First-principles data

* Ga7As6Sb (R3m), +3% biaxial strain in the (0001) plane: BEEF-vdW energy relative to the unstrained cell 15.98 meV/atom, mean in-plane stress, positive in tension 3.307 GPa
* tetragonal hafnium titanium sulfide (HfTiS4) (I-4): LDA+SOC mean electron effective mass 1.23 m_e
* HfNbSnS6 (P-31m): HSE06+D3(BJ) density of states within about 0.4 eV of the Fermi level 0.283 states/eV per atom
* tetragonal lanthanum cobalt silicide (LaCoSi) (P4/nmm): WC density of states within about 0.2 eV of the Fermi level 0.509 states/eV per atom, spin polarisation near the Fermi level 38.09 %, largest spin moment on one atom 0.364 μB
* tetragonal LaCuOS (P4/nmm), on the lattice of LaCuOSe: r²SCAN theoretical smallest direct gap 1.923 eV; vs lab value: unstrained LaCuOS (P4/nmm): band gap = 3.1 eV
* tetragonal magnesium silver fluoride (MgAg2F8) (I422): r²SCAN volume 12.7 Å³/atom
* monoclinic barium silver iridium fluoride (BaAg2IrF8) (P2/m): r²SCAN lattice constant a 4.410 Å, lattice constant b 7.690 Å, lattice constant c 5.487 Å, density 6.279 g/cm³, mean distance to the nearest neighbour 2.156 Å, β of the conventional cell 97.70 °
* Hf2Nb3MoN6 (Amm2), -3% biaxial strain in the (001) plane, other dimensions held: PBEsol theoretical band gap 0.00 eV
* monoclinic Au2CdPbS3Te (Cm), on the lattice of Ag2CdPbS3Te: PET-OMat-S (machine-learned potential) Poisson's ratio (Hill average) 0.394, longitudinal speed of sound in a polycrystal 2.249 km/s, transverse speed of sound in a polycrystal 0.942 km/s, elastic Debye temperature 104.3 K
* tetragonal Rb2SI4 (I4/mmm): rSCAN volume 46.8 Å³/atom
* orthorhombic H3GaNF3 (Aem2), +1.5% biaxial strain in the (010) plane: HSE06@PBE theoretical smallest direct gap 7.608 eV
* trigonal W3NbS2Se4Te2 (P3m1): rev-vdW-DF2 volume 21.3 Å³/atom